Relaxed structures from a DFT study of interstitial Fe in C (Fd-3m)

They can include metastable forms and reference structures, such as a clean host or a free molecule. Learned potentials proposed many of the starting structures, and made any amorphous part.

A periodic cell (C128Fe, charge -1, net moment 1 μB), relaxed in r2SCAN with forces of up to 0.11 eV/Å left:
129
Lattice="7.1195 -7.1195 0 7.1195 0 7.1195 0 -7.1195 7.1195" pbc="T T T"
C 6.662 -5.785 1.329
C 4.884 -4.008 1.338
C 3.117 -2.221 1.336
C 1.333 -0.436 1.322
C 7.542 -8.445 2.205
C 5.764 -6.676 2.22
C 3.985 -4.894 2.223
C 2.222 -3.097 2.231
C 6.636 -7.55 3.088
C 4.88 -5.782 3.112
C 8.43 -5.73 3.059
C 3.11 -4.003 3.118
C 6.662 -4 3.115
C 1.322 -2.174 3.093
C 4.889 -2.226 3.122
C 3.142 -0.407 3.057
C 9.234 -8.23 3.814
C 7.44 -6.583 3.912
C 7.582 -10.216 4.017
C 5.786 -8.455 4.015
C 4 -6.679 4.008
C 2.223 -4.901 4.005
C 5.765 -4.891 4.007
C 4.017 -3.141 4.011
C 8.475 -7.226 4.557
C 6.671 -9.361 4.918
C 4.897 -7.568 4.898
C 3.118 -5.792 4.898
C 6.636 -5.759 4.88
C 10.261 -5.728 4.856
C 1.348 -4.017 4.902
C 4.909 -4.025 4.894
C 8.452 -3.992 4.884
C 6.676 -2.228 4.898
C 4.901 -0.459 4.908
C 3.278 -2.418 5.021
Fe 9.253 -8.296 5.624
C 9.232 -6.482 5.561
C 7.561 -12.023 5.788
C 5.771 -10.252 5.788
C 9.369 -10.334 5.826
C 4.005 -8.457 5.787
C 11.233 -8.512 5.841
C 2.225 -6.679 5.786
C 5.787 -6.686 5.785
C 4.013 -4.915 5.795
C 7.542 -4.875 5.775
C 5.801 -3.134 5.794
C 7.467 -8.587 5.918
C 8.44 -5.762 6.624
C 6.66 -11.149 6.686
C 4.892 -9.351 6.681
C 3.118 -7.568 6.675
C 6.671 -7.588 6.691
C 1.335 -5.791 6.676
C 4.907 -5.799 6.676
C 12.008 -5.792 6.674
C 3.123 -4.055 6.716
C 6.68 -4.007 6.672
C 10.236 -4.005 6.671
C 4.953 -2.263 6.711
C 8.458 -2.225 6.675
C 6.676 -0.449 6.677
C 8.372 -9.455 6.784
C 10.396 -7.691 6.864
C 7.581 -6.687 7.546
C 9.341 -4.9 7.547
C 7.558 -13.794 7.559
C 5.767 -12.025 7.561
C 9.346 -12.034 7.579
C 7.541 -10.294 7.623
C 11.136 -10.26 7.589
C 3.997 -10.236 7.566
C 2.223 -8.453 7.563
C 5.771 -8.457 7.582
C 12.92 -8.465 7.583
C 4.009 -6.679 7.564
C 11.136 -6.681 7.587
C 5.795 -4.905 7.567
C 7.567 -3.116 7.565
C 9.369 -8.496 7.662
C 3.12 -5.782 8.445
C 8.448 -11.144 8.473
C 6.66 -9.357 8.477
C 10.242 -9.387 8.503
C 4.898 -7.571 8.458
C 8.467 -7.573 8.465
C 12.028 -7.565 8.473
C 6.693 -5.793 8.451
C 10.229 -5.788 8.451
C 4.91 -4.018 8.467
C 8.463 -4.002 8.452
C 6.681 -2.223 8.456
C 9.349 -13.76 9.304
C 7.55 -11.998 9.328
C 11.131 -12.018 9.347
C 4.01 -8.448 9.338
C 5.794 -6.679 9.342
C 9.343 -6.676 9.349
C 7.575 -4.894 9.345
C 5.768 -10.232 9.354
C 9.345 -10.25 9.363
C 12.915 -10.237 9.354
C 7.56 -8.459 9.351
C 11.132 -8.466 9.363
C 10.239 -11.115 10.23
C 8.455 -9.346 10.239
C 12.025 -9.347 10.248
C 6.679 -7.569 10.239
C 10.237 -7.569 10.24
C 4.913 -5.786 10.235
C 8.46 -5.789 10.237
C 6.693 -4 10.242
C 11.134 -13.786 11.116
C 9.349 -11.974 11.09
C 12.914 -12.012 11.129
C 7.558 -10.229 11.123
C 11.128 -10.234 11.129
C 5.783 -8.457 11.126
C 9.344 -8.457 11.128
C 7.566 -6.678 11.128
C 12.018 -11.128 12.021
C 10.238 -9.345 12.018
C 8.457 -7.569 12.018
C 6.678 -5.79 12.019
C 12.902 -13.798 12.906
C 11.129 -12.008 12.897
C 9.342 -10.234 12.902
C 7.563 -8.457 12.906
